Calculations on galena (PbS) (Fm-3m) with GGA-PBEsol yield a formation energy of -0.57 eV per atom. In experiments on it, the formation enthalpy is -98.3 kJ/mol (cubic, 298 K).
With LDA, we obtain for a substitutional Cd impurity at the Sr site in tetragonal perovskite strontium hafnium oxide (1 in 8) (remark: doubtful: the cell's symmetry or starting geometry may have kept it from a lower structure) a calculated gap between filled and empty levels of 3.330 eV.
Calculations on VW4Si10 (Fmmm) with r2SCAN+rVV10+SOC yield a density of states within about 0.4 eV of the Fermi level of 0.219 states/eV per atom.
Calculations on Mo3Co2NiSi3 (#156) with GGA-PBEsol yield a bulk modulus of 206 GPa.
Calculations on a neutral Si-on-Co antisite defect in LaIrCoSi2 (#119) (25-atom cell, from the pure elements) with r2SCAN-L (remark: doubtful: it includes the strain energy of another functional's geometry) yield a formation energy of 1.54 eV.
With revTPSS, we obtain for Mg2Cd5S5Se2 (#8) (remark: doubtful: it includes the strain energy of another functional's geometry) a formation energy of -0.81 eV per atom.
Calculations on a neutral Pd vacancy (site 3 of 5) in CrPd14Ga (#123) (32-atom cell, from the pure elements) with PET-OMat-S (machine-learned potential) yield a formation energy of 1.43 eV.
Calculations on Sb4As2TeSe3 (#8) with rev-vdW-DF2 yield a volume of 27.3 Å³ per atom.
With SCAN+rVV10, we obtain for a neutral Ta vacancy in HfTa2Si2 (#127) (30-atom cell) a density of states within about 0.4 eV of the Fermi level of 0.331 states/eV per atom.
With r²SCAN, we obtain for TiV3O6 (R3m) a lattice constant a of 6.063 Å and a lattice constant c of 18.05 Å.
With r2SCAN+SOC, we obtain for a neutral Pd-on-Ge antisite defect in HfPdGe (#186) (36-atom cell, from the pure elements) (remark: doubtful: it includes the strain energy of another functional's geometry) a formation energy of 1.25 eV.
With HSE06, we obtain for Mo2Pt4Ni3 (#12) a density of states within about 0.4 eV of the Fermi level of 0.404 states/eV per atom.
With GGA-PBEsol, we obtain for a neutral Cd vacancy (site 5 of 8) in Cd8S6SeTe (#160) (48-atom cell, from the pure elements) a formation energy of 3.86 eV.
With PET-OMat-S (machine-learned potential), we obtain for Ni4In2SnBi5 (#111) a transverse speed of sound in a polycrystal of 1.289 km/s and an elastic Debye temperature of 152.4 K.
Calculations on a (001)-oriented CaTl2Br4 surface (#12) (15.8 Å film) with PET-OMAD-S (machine-learned potential) yield a surface energy of 0.08 J/m².
Calculations on a (311)-oriented bcc elemental tantalum surface (5.4 Å film) with HSE12s yield a calculated band gap of 0.00 eV. In the lab, bulk Ta (Im-3m) shows a band gap of 0 eV (a metal, no gap).
With HISS, we obtain for Ca3S5O (#44) a hole mass (harmonic mean over directions) of 2.603 m_e and a highest zone-centre vibration of the computed cell of 753.3 cm⁻¹.
Calculations on a neutral Se vacancy in MgZn3Se4 (P-43m) (32-atom cell) with r²SCAN yield a mean outward shift of the defect site's first shell of neighbours of -0.255 Å and a largest shift of a host atom of 0.679 Å.
With r²SCAN, we obtain for CdZn3S3Se (Pmm2) a lattice constant a of 3.931 Å, a lattice constant b of 3.931 Å and a lattice constant c of 11.24 Å.
With MACE-MPA-0 (machine-learned potential), we obtain for Ru2Ni3Cu2 (#166) a lowest optical phonon at the zone centre (negative if imaginary) of 55.35 cm⁻¹.
With vdW-DF2, we obtain for ScCoSn4 (#69) a density of states within about 0.4 eV of the Fermi level of 0.565 states/eV per atom.
With r²SCAN, we obtain for Ag substituting for Mg in MgSc3Ru2 (P4/mmm) (11.1% Ag) a lattice constant a of 3.234 Å, a lattice constant c of 10.74 Å, a mean distance from the doped site to its 12 nearest neighbours of 3.200 Å and a change in volume per atom of -0.974 %.
Calculations on K2TiF5 (#71) with GGA-PBEsol yield a magnetic moment of 0.12 μB per atom.
Calculations on a neutral Se vacancy (site 3 of 3) in Zn4SSe3 (#156) (32-atom cell) with HSE06 yield a calculated widest gap near the Fermi level of 2.182 eV and a calculated gap between filled and empty levels of 2.182 eV.